Simulation summary

When the cerium copper silicide CeCu2Si2 (space group I4/mmm, #139) is calculated with revPBE+D3, the isotropic shear modulus is 87.8 GPa, the E_iso is 216 GPa, the polycrystalline Poisson's ratio ν is 0.230, the elastic stiffness c11 is 238 GPa, the elastic stiffness c12 is 61.4 GPa and the elastic stiffness c13 is 96.0 GPa.
In the lab, TiCo (Pm-3m) shows a shear modulus of 54 GPa, a Young's modulus of 143 GPa, a C11 of 203 GPa (rectangular parallelepiped resonance) and a C12 of 129 GPa (rectangular parallelepiped resonance). We ran revPBE on B2 TiCo and found that its isotropic shear modulus is 68.3 GPa, its E_iso is 179 GPa, its polycrystalline Poisson's ratio ν is 0.310, its elastic stiffness c11 is 249 GPa, its elastic stiffness c12 is 112 GPa and its elastic stiffness c13 is 112 GPa.
In the lab, FeB (Pnma) shows a Young's modulus of 343.23 GPa (293 K) and a Poisson's ratio of 0.15. When β-FeB is calculated with AM05, the isotropic shear modulus is 145 GPa, the E_iso is 378 GPa, the polycrystalline Poisson's ratio ν is 0.304, the elastic stiffness c11 is 402 GPa, the elastic stiffness c12 is 299 GPa and the elastic stiffness c13 is 205 GPa.
When ScAl3 (Pm-3m) is measured, the shear modulus is 68 GPa, the Young's modulus is 164.2 GPa (polycrystal, ultrasonic pulse echo) and the Poisson's ratio is 0.201. We ran optB88-vdW on L12 ScAl3 and found that its isotropic shear modulus is 66.2 GPa, its E_iso is 158 GPa, its polycrystalline Poisson's ratio ν is 0.189, its elastic stiffness c11 is 177 GPa, its elastic stiffness c12 is 38.1 GPa and its elastic stiffness c13 is 38.1 GPa.
Experimentally, CdTe (F-43m) has a shear modulus of 14 GPa (polycrystal, 298 K), a Young's modulus of 37.3 GPa, a Poisson's ratio of 0.4, a C11 of 53.5 GPa (300 K) and a C12 of 36.81 GPa (zincblende, 298 K). When zincblende CdTe is calculated with r2SCAN+rVV10, the isotropic shear modulus is 13.6 GPa, the E_iso is 36.8 GPa, the polycrystalline Poisson's ratio ν is 0.355, the elastic stiffness c11 is 53.1 GPa, the elastic stiffness c12 is 37.1 GPa and the elastic stiffness c13 is 37.1 GPa.
When FeSiO3 (Pbca) is measured, the shear modulus is 52 GPa (ferrosilite, 298 K, Voigt-Reuss-Hill average) and the Poisson's ratio is 0.28 (295 K, Voigt-Reuss-Hill average of measured elastic constants). When FeSiO3 (space group Pbca) is calculated with r2SCAN+U, the isotropic shear modulus is 54.1 GPa, the E_iso is 136 GPa, the polycrystalline Poisson's ratio ν is 0.256, the elastic stiffness c11 is 154 GPa, the elastic stiffness c12 is 62.8 GPa and the elastic stiffness c13 is 39.3 GPa.
As measured, Sn3N4 (Fd-3m) has a shear modulus of 64 GPa (γ, spinel, nanoindentation). When gamma-Sn3N4 is calculated with LDA, the isotropic shear modulus is 104 GPa, the E_iso is 264 GPa, the polycrystalline Poisson's ratio ν is 0.268, the elastic stiffness c11 is 282 GPa, the elastic stiffness c12 is 143 GPa and the elastic stiffness c13 is 143 GPa.
In experiments on Ca (Fm-3m), the shear modulus is 7.5 GPa (fcc), the Young's modulus is 21 GPa (fcc), the Poisson's ratio is 0.31 (348 K), the C11 is 22.8 GPa (single crystal) and the C12 is 16 GPa (single crystal). We ran AM05 on fcc Ca (space group Fm-3m, #225) and found that its isotropic shear modulus is 8.27 GPa, its E_iso is 21.4 GPa, its polycrystalline Poisson's ratio ν is 0.295, its elastic stiffness c11 is 22.7 GPa, its elastic stiffness c12 is 14.8 GPa and its elastic stiffness c13 is 14.8 GPa.
In the lab, CuGaTe2 (I-42d) shows a Young's modulus of 60.4 GPa (chalcopyrite, ultrasound). When chalcopyrite CuGaTe2 is calculated with r2SCAN+D4, the isotropic shear modulus is 28.5 GPa, the E_iso is 73.3 GPa, the polycrystalline Poisson's ratio ν is 0.285, the elastic stiffness c11 is 81.4 GPa, the elastic stiffness c12 is 44.7 GPa and the elastic stiffness c13 is 44.7 GPa.
We ran SCAN on rocksalt LaTe (space group Fm-3m, #225) and found that its isotropic shear modulus is 23.1 GPa, its E_iso is 61.1 GPa, its polycrystalline Poisson's ratio ν is 0.324, its elastic stiffness c11 is 145 GPa, its elastic stiffness c12 is 14.4 GPa and its elastic stiffness c13 is 14.4 GPa.
In experiments on SnSe (Pnma), the shear modulus is 9.7 GPa (ultrasonic pulse echo), the Young's modulus is 39 GPa (α) and the Poisson's ratio is 0.22 (α). When α-SnSe (space group Pnma) is calculated with r²SCAN, the isotropic shear modulus is 15.9 GPa, the E_iso is 39.1 GPa, the polycrystalline Poisson's ratio ν is 0.226, the elastic stiffness c11 is 39.0 GPa, the elastic stiffness c12 is 8.8 GPa and the elastic stiffness c13 is 12.1 GPa.
Experimentally, NbN (Fm-3m) has a shear modulus of 165 GPa (Voigt average of elastic constants measured by neutron scattering), a Young's modulus of 400 GPa (sound velocity), a Poisson's ratio of 0.26 (sound velocity), a C11 of 608 GPa (295 K, neutron scattering) and a C12 of 134 GPa (295 K, neutron scattering). When δ-NbN is calculated with HSE06, the isotropic shear modulus is 153 GPa, the E_iso is 399 GPa, the polycrystalline Poisson's ratio ν is 0.308, the elastic stiffness c11 is 769 GPa, the elastic stiffness c12 is 136 GPa and the elastic stiffness c13 is 136 GPa.